DFT results

With r²SCAN, we obtain for Sn substituting for Si (site 1 of 3) in Fe4TiSi3 (space group P4/mmm) (1 in 12) a lattice parameter a of 3.962 Å, a lattice parameter c of 5.596 Å, an average of the 8 shortest interatomic distances from the doping site of 2.470 Å and a ΔV_atom/V_atom of 2.760 %. Calculations on CdHgZn2S3Se (space group #8) with HSE yield an average distance d_avg from Hg to the 4 nearest atoms of 2.565 Å and an average distance d_avg from Cd to the 4 nearest atoms of 2.547 Å. Calculations on neutral O in an interstitial position in In2Ga2S3Se (space group #160) (32-atom cell, from the pure elements) with r2SCAN+D4 yield an E_f of -0.12 eV. Calculations on HfZr4TiN6 (space group P4mm) with N12 yield an electronic density of states near the Fermi level (within about 0.4 eV) of 0.374 states/eV per atom. With GGA-PBEsol, we obtain for the Ag7Cu (110) surface (space group #123) (4.0 Å film) a surface energy σ of 1.18 J/m². Calculations on SrAgIn2 (space group R-3m) with optPBE-vdW yield a volume per atom of 29.3 A^3/atom. Calculations on KLi2Sb (space group #59) with GGA-PBEsol yield a D_calc of 2.703 g/cc, a nearest-neighbor distance averaged over all atoms of 2.965 Å, a lattice parameter a of 4.752 Å, a b lattice parameter of 6.998 Å, a lattice parameter c of 6.456 Å and an average distance d_avg from Sb to the 6 nearest atoms of 2.795 Å. With mBEEF, we obtain for the Pt7Ag6 (10-11) surface (space group #166) (13.5 Å film) (remark: doubtful: it includes the strain energy of another functional's geometry) a surface energy σ of 1.26 J/m². Calculations on Pb8Se3S3Te2 (space group F222) with mBJ (remark: doubtful) yield a hole effective mass (harmonic mean over directions) of 0.142 m0. Calculations on Hf5Fe4Cu (space group #123) with HISS yield a calculated Eg of 0.00 eV. Calculations on the BaZrWN4 (110) surface (space group #11) (8.0 Å film) with optB86b-vdW (remark: doubtful: it includes the strain energy of another functional's geometry) yield a surface energy σ of 1.00 J/m². Calculations on a Ga-for-Si substitution in Sc3CuZn3Si2 (space group #157) (1 in 6) with GGA-PBEsol yield an electronic density of states near the Fermi level (within about 0.4 eV) of 0.332 states/eV per atom. Calculations on the neutral Mg vacancy in Mg2RuPt9 (space group #123) (24-atom cell) with SCAN yield an electronic density of states near the Fermi level (within about 0.4 eV) of 0.919 states/eV per atom. With r2SCAN+D3(BJ)-ATM+SOC, we obtain for the (010) surface of Y2IrSi (space group Amm2) (8.3 Å film) a WF of 3.53 eV. With r²SCAN, we obtain for the Rh2B (001) surface (space group #58) (6.3 Å film) a WF of 4.95 eV. With HSE, we obtain for the gallium tantalate (100) surface (space group #12) (6.0 Å film) a calculated Eg of 3.11 eV. Experimentally, bulk GaTaO4 (P2/c) has a band gap of 4.61 eV (powder, diffuse reflectance). Calculations on a neutral K vacancy (14-fold site) in K5PtAuO2 (space group P4/mmm) (36-atom cell, from the pure elements) with mBEEF (remark: doubtful: it includes the strain energy of another functional's geometry) yield an E_f of 0.95 eV. Calculations on the TiSi2C3 (11-20) surface (space group #156) (6.3 Å film) with r²SCAN yield a VBM depth below vacuum of 4.70 eV. Calculations on the Hf2PdCu (110) surface (space group #123) (4.6 Å film) with PBEsol+DMFT yield a calculated Eg of 0.00 eV. With r²SCAN, we obtain for a Pb-for-Si substitution in Y2RuFeSi2 (space group #115) (1 in 8) a ΔE_sub of 1.92 eV. Calculations on the neutral C vacancy (site 2 of 2) in Hf7C3 (space group #166) (30-atom cell, Hf-rich) with MACE-MPA-0 (machine-learned potential) yield an E_f of 0.25 eV. With r2SCAN+D3(BJ)-ATM+SOC, we obtain for a Mo-for-W substitution in Ta2W (space group #12) (1 in 12) (remark: doubtful: it includes the strain energy of another functional's geometry) a ΔE_sub of -0.17 eV. Calculations on the Ca2Rh (111) surface (space group #225) (7.9 Å film) with GGA-PBEsol yield an electronic density of states near the Fermi level (within about 0.2 eV) of 0.795 states/eV per atom. Calculations on the La5Ir2Zn5 (100) surface (space group #12) (17.2 Å film) with r²SCAN yield a nearest-neighbor distance averaged over all atoms of 2.720 Å, a z_max − z_min of the slab's atomic positions of 16.58 Å and a closest atom–atom distance of 2.479 Å.